DFT-PBEsol predicts that wurtzite gallium(III) arsenide (+0.75% (0001) biaxial strain) (remark: without LO-TO splitting) has a highest phonon wavenumber at q = 0 (without LO–TO splitting) of 264 cm^-1. Experiment gives GaAs (P63mc) a highest zone-centre phonon of 267 cm⁻¹ (nanostructure, Raman scattering at room temperature).

DFT-r2SCAN predicts that monoclinic Al1 B1 N5 Sc3 [Cm, #8] (remark: without LO-TO splitting) has a highest phonon wavenumber at q = 0 (without LO–TO splitting) of 1174 cm^-1.

PET-OMat-S (machine-learned potential) gives rhombohedral yttrium vanadium oxide YV3O6 [R3, #146] (remark: without LO-TO splitting) a highest phonon wavenumber at q = 0 (without LO–TO splitting) of 622 cm^-1.

DFT-PBEsol gives SnSi2 [I-4m2] (+0.8% biaxial strain in the (110) plane) (remark: without LO-TO splitting) a highest phonon wavenumber at q = 0 (without LO–TO splitting) of 432 cm^-1.

PET-OMAD-S+D3(BJ) (machine-learned potential) gives hexagonal tungsten molybdenum sulfide WMoS4 [P-6m2, #187] (uniaxially strained by +1.5% along [0001]) (remark: without LO-TO splitting) a highest phonon wavenumber at q = 0 (without LO–TO splitting) of 467 cm^-1.

DFT-PBEsol gives gallium(III) nitride (GaN) (remark: without LO-TO splitting) a highest phonon wavenumber at q = 0 (without LO–TO splitting) of 679 cm^-1. Measurements on it find a highest zone-centre phonon of 692 cm⁻¹ (300 K, inelastic x-ray scattering).

PBE+D3(BJ) predicts that trigonal S3 Se1 W2 [P3m1, #156] (+1.2% (0001) biaxial strain) (remark: without LO-TO splitting) has a highest phonon wavenumber at q = 0 (without LO–TO splitting) of 424 cm^-1.

PBE+D3(BJ) gives cubic Pd-Ru compound PdRu3 [Pm-3m, #221] (remark: without LO-TO splitting) a highest phonon wavenumber at q = 0 (without LO–TO splitting) of 221 cm^-1.